At the PBEsol level, a (11-20) slab of ZrAuIn (space group P6_3mc) (11.4 Å thick) shows an electron work function of 4.55 eV. According to HSE06, the (110) surface of FeCo4 (space group I4/m) (13.2 Å film) (remark: doubtful: it includes the strain energy of another functional's geometry) has a surface energy γ of 2.37 J/m^2. According to HSE06, a (001) slab of Mg4YPt2 (space group P4_2/mnm) (8.9 Å thick) has a calculated bandgap energy of 0.00 eV. At the r2SCAN level, a (001) slab of PtAu8 (space group I4/mmm) (6.1 Å thick) shows a mean nearest-neighbour (NN) spacing of 2.842 Å, a slab thickness between the outermost nuclei of 4.144 Å and a minimum nearest-neighbour distance of 2.812 Å. At the PET-MAD-S 1.6 (machine-learned potential) level, TaV2N3 (space group R32) shows a mean atomic volume of 9.4 A^3/atom. At the LDA level, a tin dopant on an arsenic site (SnAs) in Ga4P2AsSb (space group P222_1) (1 out of 4) (remark: doubtful) shows a total spin magnetic moment of the cell of 0.000 μ_B and a largest single-site spin moment (m_max) of 0.000 μ_B. At the PET-OMat-S (machine-learned potential) level, a neutral hydrogen interstitial defect (H_i) in Ca2Cu2AsSb (space group P-6m2) (24-atom host supercell, chemical potentials taken from the elemental phases) shows an E_f of 0.26 eV. At the PET-OMat-S+D3(BJ) (machine-learned potential) level, a scandium dopant on a cadmium site (ScCd) in orthorhombic CdP2 (1 out of 16) shows a substitutional energy of -0.98 eV. At the r2SCAN level, an antimony dopant on a lead site (SbPb) (site 3 of 6) in Pb6SnSe4Te3 (space group Cm) (1 out of 18) shows a calculated largest eigenvalue gap in the neighborhood of the Fermi level of 0.461 eV and a calculated gap between the highest occupied and lowest unoccupied levels of 0.000 eV. At the r²SCAN+rVV10 level, a neutral O vacancy (site 1 of 4) in Cu2ZnO4 (space group R3m) (28-atom cell) shows a density of states within about 0.4 eV of the Fermi energy of 0.578 states/eV per atom. According to LDA, HCuOF (space group P21/c) (remark: doubtful: the run may have ended in a false, metastable or unconverged electronic or spin state) has a largest single-site spin moment (m_max) of 0.000 μ_B. According to SevenNet-l3i5 (machine-learned potential), a niobium dopant on a molybdenum site (Nb_Mo) (next to 4 S and 2 Se) in MoVS3Se (space group P1) (1 out of 4) (remark: doubtful: it includes the strain energy of another functional's geometry) has a substitutional energy of -0.29 eV. According to HSE06, the (100) surface of Ni7Al (space group I4/mmm) (8.7 Å film) (remark: doubtful: the cells may be in different spin or electronic states, so their differences needn't come from the stated change) has a density of states within about 0.2 eV of the Fermi energy of 0.207 states/eV per atom, a degree of spin polarisation around E_F of 28.34 % and a largest single-site spin moment (m_max) of 1.068 μ_B. At the BLYP level, an iron dopant on a chromium site (FeCr) in C15 NbCr2 (1 out of 16) shows a density of states within about 0.4 eV of the Fermi energy of 1.250 states/eV per atom. At the PBEsol level, Mo substituting for Zr in Zr3Ti3Sn2Si (space group P-62m) (1 in 9) shows a substitutional energy of 1.44 eV. According to TM, Ca2AgAu3Ge2S4Se4 (space group P2) (remark: doubtful: it includes the strain energy of another functional's geometry) has a CaAu2GeS2Se2–CaAg2GeS2Se2 mixing energy (C2 endmembers as reference) of 7.643 meV per atom. According to SG4, Sc3ZnAl3Si2 (space group P-62m) has a density of states within about 0.2 eV of the Fermi energy of 0.528 states/eV per atom. At the r2SCAN level, a cadmium dopant on an indium site (CdIn) (site 2 of 2) in Ti2In5 (space group P4/mbm) (1 out of 20) shows a density of states within about 0.4 eV of the Fermi energy of 0.653 states/eV per atom. According to HSE06, the (110) surface of MnRhSb (space group F-43m) (8.5 Å film) has a net magnetization of 1.46 μB per atom. At the HSE06 level, a (100) slab of Ti5PtZn2 (space group I4/mmm) (7.6 Å thick) shows a density of states within about 0.2 eV of the Fermi energy of 0.964 states/eV per atom. At the r²SCANh level, a copper dopant on a lead site (CuPb) in zero-dimensional perovskite Cs4PbBr6 (space group R-3c) (1 out of 4) shows a calculated largest eigenvalue gap in the neighborhood of the Fermi level of 2.963 eV, a calculated gap between the highest occupied and lowest unoccupied levels of 1.918 eV, a total spin magnetic moment of the cell of 1 μ_B and a largest single-site spin moment (m_max) of 0.554 μ_B. As measured, undoped Cs4PbBr6 (R-3c) has an optical gap of 3.9 eV (Pb2+ A-band transition energy). At the r2SCAN level, Ir2PtNiSi4 (space group Amm2) shows an a-axis lattice constant of 3.562 Å, a lattice parameter b of 5.947 Å, a c-axis lattice parameter of 10.02 Å, a density ρ of 11.75 g cm⁻³, a mean nearest-neighbour (NN) spacing of 2.388 Å and an average distance from Ir to its 6 nearest neighbors of 2.482 Å. At the HSE06 level, RbCdInI6 (space group P312) shows a calculated bandgap energy of 2.72 eV. According to PBEsol, a neutral C interstitial in Hf6CN2 (space group P-31m) (27-atom cell, from the pure elements) has an E_f of -2.05 eV.